First-principles data

compound  space group  system  experiment  method  remark  result
Ti3Co3Ge2Si  P3, no. 143  Ge-site Al (Al_{Ge}) (next to 3 Co and 6 Ti), 1/6 substitution  -  PBEsol  -  energy of substitution 1.1 eV
β-gallium(II) sulfide  -  nanosheet, thickness of 2 layers  GaS (P63/mmc): ionisation energy = 6.5 eV (ultraviolet photoemission in ultrahigh vacuum)  PBE+D3(BJ)  -  ionization energy 5.9 eV
PtNiGe2(010) surface  P21/m, no. 11  7.2 Å slab  -  PBE+rVV10L  doubtful: it includes the strain energy of another functional's geometry  γ_surf 1.6 J m⁻²
ThS3  P21/m, no. 11  -  -  LDA  doubtful  hole eff. mass (directional harmonic avg.) 1.182 m_0
MnSb (manganese antimonide)  P63/mmc, no. 194  Mn-site Cr (Cr_{Mn}), 1/16 substitution  -  PBEsol  -  unit cell dimension a 3.987 Å; c 5.457 Å; doped-site bond distance d_avg, averaged over the 8 nearest neighbours 2.695 Å; relative change in mean atomic volume -0.263 %
chalcopyrite magnesium silicon arsenide  -  -  -  PET-OMat-S (machine-learned potential)  -  volume 24 A^3/atom
RhSn  P213  (001) surface, 7.6 Å film  -  MACE-MPA-0 (machine-learned potential)  -  γ_surf 0.9 J m⁻²
Na5Cl3Br2(100) surface  C2/m, no. 12  9.1 Å slab  -  PBEsol  -  CBM depth below vacuum 2.0 eV